Calculated properties

Crystal & Symmetry & Case & Theory & Remark & Result & measured \\
\hline
Ge$_5$Si$_3$ & P3m1 & -2.4% uniaxial strain along [0001] & r2SCAN meta-GGA & - & strain energy 7.467 meV per atom; uniaxial stress (+ tensile, − compressive) -4.574 GPa & - \\
GeSb$_2$Se$_2$Te$_2$ & - & two-dimensional crystal & HSEsol & - & theoretical electronic band gap 0.76 eV & - \\
Cd$_3$Ga$_2$SnO$_8$ & Cm & - & DFT-LDA & - & volume per atom 12.5 A^3/atom & - \\
GaAl$_3$N$_4$ & Pm & +2% biaxial strain in the (010) plane & r2SCAN meta-GGA & - & theoretical minimum direct band gap 3.732 eV & GaAl3N4 (alloy, P63mc): band gap = 5.2 eV (film, doped, 295 K, photoluminescence) \\
cubic aluminum antimonide & - & at 1.5 GPa & PBE0@PBE & - & theoretical electronic band gap 2.35 eV & AlSb (F-43m) at ambient pressure: band gap = 1.6 eV (300 K) \\
PdNi$_3$In$_2$ & P-6m2 & - & RPBE & - & formation enthalpy -0.09 eV per atom & - \\
B3AlP4 & P-4m2 & - & DFT (PBEsol) & - & volume per atom 13.5 A^3/atom & - \\
anhydrite (CaSO4) & Cmcm & -0.8% uniaxial strain along [100] & DFT (PBEsol) & - & strain energy 0.446 meV per atom; uniaxial stress (+ tensile, − compressive) -0.998 GPa & - \\
barium hexafluorogermanate & R-3m & +0.8% biaxial strain in the (0001) plane & TPSS & - & strain energy -1.180 meV per atom; mean biaxial stress (tension positive) 0.794 GPa & - \\
CuIn$_4$GaS$_8$ & F-43m & - & PET-OMAD-S (machine-learned potential) & - & volume per atom 20.9 A^3/atom & - \\
Pb$_2$Si & Imm2 & - & MACE-MPA-0 (machine-learned potential) & - & volume per atom 33.7 A^3/atom & - \\
Zn$_5$HgTe$_6$ & P3m1 & - & MACE-MPA-0 (machine-learned potential) & - & polycrystalline shear modulus in the Voigt-Reuss-Hill approximation 19.30 GPa; modulus of elasticity (Hill average) 50.58 GPa; C$_{11}$ 71.59 GPa; C$_{12}$ 35.49 GPa; C$_{13}$ 25.42 GPa; C$_{33}$ 84.96 GPa & - \\
Zn$_2$SeTe & P-6m2 & - & DFT (PBE) & - & mass per unit volume 6.405 g/cm³; mean NN distance 2.764 Å; lattice constant a 3.930 Å; c 6.538 Å; mean Zn-site bond distance (CN = 8) 2.916 Å & - \\
Ti$_2$CuAl & Cmmm & at 4 GPa & DFT (PBE) & - & density of states within about 0.2 eV of the Fermi energy 1.024 states/eV per atom; ⟨v$_F$⟩ 3.028 10⁵ m/s & - \\
SnCd$_4$SeTe$_4$ & R3m & - & DFT (PBEsol) & - & volume per atom 26.8 A^3/atom & - \\
TiNbSi$_4$ & Amm2 & on the lattice of TiVSi4 & DFT (PBEsol) & - & theoretical electronic band gap 0.00 eV & - \\
LaIrGe & I4$_1$md & on the lattice of LaAlGe & r²SCAN+SOC & - & density of states within about 0.2 eV of the Fermi energy 0.555 states/eV per atom & - \\
AlSn$_2$N & P6$_3$/mmc & - & PET-OMAD-S (machine-learned potential) & - & volume per atom 18.2 A^3/atom & - \\
rock-salt calcium selenide & Fm-3m & - & r2SCAN meta-GGA & - & theoretical minimum direct band gap 3.458 eV & smallest direct gap = 4.9 eV (NaCl type, single crystal, 2 K, direct gap at X point) \\
WCrO$_6$ & P42$_1$2 & on the lattice of WMoO6 & DFT (PBEsol) & doubtful & theoretical electronic band gap 0.00 eV & - \\
MoSi2-type Au$_2$Al & I4/mmm & - & PET-OMat-S (machine-learned potential) & - & volume per atom 16.7 A^3/atom & - \\
Sn$_3$STe$_2$ & P-3m1 & - & PET-OMAD-S (machine-learned potential) & - & formation enthalpy -0.34 eV per atom & - \\
Ba$_2$ZrPbO$_6$ & P4/mmm & - & DFT (PBEsol) & - & volume per atom 15.2 A^3/atom & - \\
AlBiFe2O6 & R3 & -1.5% uniaxial strain along [0001] & DFT (PBEsol) & - & lattice constant a 5.219 Å; c 13.65 Å; mass per unit volume 6.865 g/cm³; mean NN distance 1.964 Å; minimum first-shell distance around O 1.909 Å; d$_{max}$ from O to its first coordination shell 2.124 Å & - \\